Benchmark for A15 V3Pt (Pm-3n)

### Lattice constant a
| source | value | notes |
|---|---|---|
| PBEsol | 4.754 Å | calculated |
| PBE | 4.811 Å | calculated |
| r2SCAN | 4.783 Å | calculated |
| experiment | 4.817 Å | X-ray powder diffraction |
| experiment | 4.814 Å | A15 |
| experiment | 4.808 Å | cubic |

### Band gap
| source | value | notes |
|---|---|---|
| PBEsol | 0.00 eV | calculated |
| PBE | 0.00 eV | calculated |
| r2SCAN | 0.00 eV | calculated |
| revPBE | 0.00 eV | calculated |
| LAK | 0.00 eV | calculated |
| rev-vdW-DF2 | 0.00 eV | calculated |
| rVV10 | 0.00 eV | calculated |
| LDA | 0.00 eV | calculated |
| LDA+SOC | 0.00 eV | calculated |
| MS1 | 0.00 eV | calculated |
| HSE06 | 0.00 eV | calculated |
| LDA (VWN) | 0.00 eV | calculated |
| SCAN | 0.00 eV | calculated |
| AM05 | 0.00 eV | calculated |
| experiment | 0 eV | A15, a metal, no gap |

### Volume
| source | value | notes |
|---|---|---|
| GAM | 13.93 Å³/atom | calculated |
| r2SCAN | 13.72 Å³/atom | calculated |
| LDA | 13.09 Å³/atom | calculated |
| OFR2 | 13.51 Å³/atom | calculated |
| PBEsol | 13.43 Å³/atom | calculated |
| vdW-DF-cx | 13.59 Å³/atom | calculated |
| SevenNet-0 (machine-learned potential) | 13.99 Å³/atom | calculated |
| TM | 13.63 Å³/atom | calculated |
| rVV10 | 14.13 Å³/atom | calculated |
| HSE06 | 13.52 Å³/atom | calculated |
| rev-vdW-DF2 | 13.66 Å³/atom | calculated |
| PBE | 13.92 Å³/atom | calculated |
| CHGNet 0.3.0 (machine-learned potential) | 13.97 Å³/atom | calculated |
| MACE-MPA-0 (machine-learned potential) | 13.88 Å³/atom | calculated |
| experiment | 13.89 Å³/atom | diffraction |
| experiment | 13.95 Å³/atom | diffraction |